DFT results

| Compound | Space group | Method | Result | observed |
|---|---|---|---|---|
| trigonal K₂Ac₃Te₄ | P-3m1 | r²SCAN | net spin moment 0.0 μ_B/atom | - |
| triclinic MnAlSb₂O₆ | P-1 | r2SCAN+rVV10 | calculated minimum vertical gap between the valence and conduction bands 1.13 eV | - |
| monoclinic ordered Mg₀.₅Zn₀.₅Ni₂P | Pm | r²SCAN | bulk modulus B0 130 GPa | - |
| TlCu2PdO4 | I4/mmm | r2SCAN+rVV10 | V/N 13 Å³ per atom | - |
| triclinic C₂S₄F₂ | P-1 | PBE+D3 | formation energy per atom -0.2 eV per atom | - |
| orthorhombic TlSr₂MnO₅ | Ima2 | r2SCAN+U | max. atomic moment 3.15 μB; saturation magnetic polarisation Js 0.00 T; ferromagnetic stabilization energy relative to the lowest competing magnetic order -77 meV per magnetic atom | - |
| SrCl | Fm-3m | GGA-PBE | V/N 29 Å³ per atom | - |
| Cu3Mn4ThO12 | Im-3 | r2SCAN+U | V/N 10 Å³ per atom | volume = 9.96 Å³/atom (diffraction) |
| tetragonal YVGe | P4/nmm | r²SCAN | formation energy per atom -0.7 eV per atom | - |
| orthorhombic CoMnGaO₄ | Imma | r2SCAN+U+rVV10 | energy lowering from the most stable collinear to a spiral spin structure 0.0 meV per magnetic atom; spin rotation per unit length along the spiral propagation direction 0 ° per nm; deviation from collinearity of the nearest mutually rotated spins in the spin spiral 0.00 degrees | - |
| monoclinic Bi₂(PO₄)Cl₃ | P2₁/m | HSE | calculated minimum vertical gap between the valence and conduction bands 3.85 eV | - |
| orthorhombic RbMg₈Se₈Br | Pmc2₁ | r²SCAN | mass density 3.31 g cm⁻³; energy above the convex hull of competing phases 15 meV atom⁻¹; cohesive energy 3.51 eV per atom | - |
| monoclinic K₂ZrGe₂O₇ | C2/c | r²SCAN | formation energy per atom -2.4 eV per atom | - |
| K2Sr2Mo3O12 | P1 | r²SCAN | bulk modulus B0 29 GPa | - |
| tetragonal CsRb₂PdF₅ | P4/mbm | r2SCAN+rVV10 | formation energy per atom -2.5 eV per atom | - |
| CoTiO2(OH)3 | P1 | r2SCAN+rVV10 | calculated minimum vertical gap between the valence and conduction bands 2.07 eV | - |
| tetragonal CsTlF₄ | P4/mmm | r2SCAN+rVV10 | V/N 21 Å³ per atom | - |
| monoclinic Cr₃F₇ | C2/m | r2SCAN+U | V/N 14 Å³ per atom | - |
| orthorhombic TlYF₆ | Amm2 | r²SCAN | calculated minimum vertical gap between the valence and conduction bands 3.01 eV | - |
| tetragonal Li₂ZnGeS₄ | I-4 | HSE | calculated E_gap 3.9 eV | Li2ZnGeS4 (β, monoclinic, Pc): band gap = 3.49 eV |
| orthorhombic LiMgCu | Pnma | r²SCAN | net spin moment 0.0 μ_B/atom | - |
| trigonal CaMg₅P₄ | P-3m1 | HSE | net spin moment 0.0 μ_B/atom | - |
| monoclinic RbPb | C2/c | r²SCAN | mass density 5.28 g cm⁻³; energy above the convex hull of competing phases 15 meV atom⁻¹; cohesive energy 2.13 eV per atom | - |
| spinel CdCr₂S₄ | Fd-3m | PBEsol+DMFT at 600 K, paramagnetic | largest unscreened (instantaneous) local moment along one axis within DMFT 3.34 μB; largest persistent on-site moment along one axis in the paramagnetic DMFT solution 3.1 μB; paramagnetic DFT+DMFT gap 1.6 eV | optical gap = 1.6 eV (spinel, 300 K, approximate) |
| Hg3VO2F6 | R-3m | r2SCAN+U+rVV10 | formation energy per atom -1.9 eV per atom | - |
| cubic Ca₂Hg₃In₃ | Im-3m | r²SCAN | net spin moment 0.0 μ_B/atom | - |
| monoclinic KRhI₄ | P2/c | r2SCAN+rVV10 | calculated E_gap 1.1 eV | - |
| MnRuAl | Cmmm | GGA-PBE | V/N 13 Å³ per atom | - |
| orthorhombic ScIrAs | Pnma | r²SCAN | formation energy per atom -1.1 eV per atom | - |
| tetragonal CoAlSi | P4/nmm | r²SCAN | mass density 4.63 g cm⁻³; energy above the convex hull of competing phases 122 meV atom⁻¹; cohesive energy 4.64 eV per atom; electronic density of states at the Fermi level N(EF) 0.57 per eV per atom | - |
| RbInTe2 | I4/mcm | GGA-PBE | formation energy per atom -0.7 eV per atom | - |
| triclinic Ca₂Fe₃O₈ | P-1 | HSE | Heyd–Scuseria–Ernzerhof (HSE06) energy gap Eg 2.63 eV | - |